[TASK] CCuNO [P2_1/m, monoclinic]: computed direct gap Eg,dir = 4.053 eV
[r2SCAN50] Li2UO4 [Cmmm]: computed direct gap Eg,dir = 7.715 eV
[HSE06+D3(BJ)] ZrSe2 [P63mc]: computed direct gap Eg,dir = 1.634 eV, VRH shear modulus G = 26.48 GPa, Young's modulus (Voigt–Reuss–Hill average) = 65.86 GPa, single-crystal elastic constant C11 = 126.3 GPa, single-crystal elastic constant C12 = 26.67 GPa, single-crystal elastic constant C13 = 13.47 GPa [experiment: ZrSe2 (P-3m1): smallest direct gap 1.61 eV]
[HSE06] AgLu2O6Sc [P-1, triclinic]: computed direct gap Eg,dir = 2.513 eV, median of the optical transition energies = 8.197 eV
[HSE06] Hg3MgTe4 [R3m]: computed direct gap Eg,dir = 0.401 eV
[LDA] ordered Cd0.75Zn0.25S0.5Te0.5 [P3m1, trigonal] (remark: doubtful: the gap is so narrow that the bands may be crossed or inverted): computed direct gap Eg,dir = 0.018 eV
[GW (G₀W₀@r2SCAN)] Be2Zn3Se3Te2 [R3m]: computed direct gap Eg,dir = 2.218 eV
[SOGGA11-X] stannite Cu2CdSiTe4 [I-42m], -4.5% biaxial strain in the (100) plane: computed direct gap Eg,dir = 2.758 eV
[mBEEF] wolframite InTaO4 [P2/c], +2% biaxial strain in the (010) plane: computed direct gap Eg,dir = 4.117 eV
[HSE06+D3] C4H8N3O4P [P1, triclinic], under an applied pressure of 1.5 GPa: computed direct gap Eg,dir = 4.573 eV
[GW (G₀W₀@r2SCAN)] B2CdO4 [I4/m, tetragonal], ε_[001] = -3.6%, uniaxial: computed direct gap Eg,dir = 5.825 eV
[RS-DDH] Mg2Ga2O5 [P63/mmc]: computed direct gap Eg,dir = 5.040 eV, median of the optical transition energies = 12.44 eV